We ran DFT-r2SCAN on BaCoF₄ in Cmc2₁ and found that its V/N is 15 Å3/atom. In experiments on BaCoF4 (Cmc21), the volume is 15.11 Å³/atom (296 K, diffraction).